Formula & Space group & System & Functional & Remark & Work function [eV] & lab value \\
\hline
Mn$_3$Sn & P6$_3$/mmc & (0001)-oriented surface, 6.5 Å thick film & PBE & - & 4.27 & - \\
Zr$_2$PbSi & Pmn2$_1$ & (100)-oriented surface, 4.0 Å thick film & PBE & doubtful & 3.93 & - \\
CuS$_2$ & Pa-3 & (001)-oriented surface, 8.6 Å thick film & r2SCAN+D3(BJ) & - & 5.25 & - \\
ordered Hf$_{0.5}$Ti$_{0.5}$N & P4/mmm & (110)-oriented surface, 4.4 Å thick film & RPBE & - & 2.45 & - \\
TaNb$_2$N$_3$ & R32 & (10-10)-oriented surface, 7.3 Å thick film & rev-vdW-DF2 & - & 4.34 & - \\
NiSi & Pmmn & (001)-oriented surface, 18.7 Å thick film & r2SCAN & - & 4.63 & NiSi (Pnma): work function = 4.82 eV \\
rocksalt InSe & - & (110)-oriented surface, 10.5 Å thick film & r2SCAN & - & 4.48 & InSe (R3m): work function = 4.5 eV ((001) face, XPS secondary-electron cutoff) \\
ordered Sc$_{0.5}$In$_{0.5}$N & - & (110) thin film, approximately 9 Å thick, {100} in cubic notation, with yttrium replacing the outermost scandium & PBE & - & 3.26 & - \\
In3GaSe3S & - & Pb substituting for In (next to 1 In, 1 S and 2 Se) in a sheet, 16.7% Pb & PBEsol & - & 4.62 & - \\
KEuAu2Al2 & Cm & (010) surface, 7.3 Å film & PBE & - & 2.85 & - \\
Sn$_3$Ge$_2$Pb & Imm2 & (010)-oriented surface, 13.4 Å thick film & PBEsol & - & 4.40 & - \\
Pd & - & (111)-oriented surface, 13.4 Å thick film & PBEsol & - & 5.37 & work function = 5.67 eV ((111) face, from a review of measurements) \\
MoP & P-6m2 & (11-20)-oriented surface, 9.6 Å thick film & PBEsol & - & 4.60 & - \\
CoFe & Cmmm & (010)-oriented surface, 6.0 Å thick film & LDA & - & 5.25 & - \\
orthorhombic LiMgN & - & (001)-oriented surface, 5.0 Å thick film & PBE & - & 2.69 & - \\
Te & Cmmm & (100)-oriented surface, 11.3 Å thick film & optB88-vdW & - & 4.97 & Te (A8, P3121): work function = 4.76 eV (photoelectric) \\
SnGeBiSb$_3$Se$_8$ & - & two-dimensional structure & LDA & doubtful & 5.54 & - \\
SrRuO$_3$ & Pnma & (001)-oriented surface, 11.1 Å thick film & r2SCAN & - & 4.56 & SrRuO3 (perovskite, Pnma): work function = 5.2 eV \\
ordered W$_{0.5}$Mo$_{0.5}$ & Cmmm & (100)-oriented surface, 11.0 Å thick film & PBEsol & - & 4.12 & - \\
FeCoB$_2$ & Pmn2$_1$ & (100)-oriented surface, 4.5 Å thick film & PBEsol & - & 4.97 & - \\
MoTi & Pm-3m & (110)-oriented surface, 11.1 Å thick film & PBEsol & - & 4.65 & - \\
TiTaNbMo$_3$ & Cmm2 & (010)-oriented surface, 6.8 Å thick film & r2SCAN+rVV10 & - & 4.86 & - \\
ZrPtGe$_2$ & Pmn2$_1$ & (100)-oriented surface, 8.2 Å thick film & PW91 & - & 3.96 & - \\
Au & Im-3m & (110) surface, 7.0 Å film & PW91 & - & 5.14 & Au (fcc, (110) 1x2 reconstructed, Fm-3m): work function = 5.28 eV ((110) face, UPS secondary electron cut-off) \\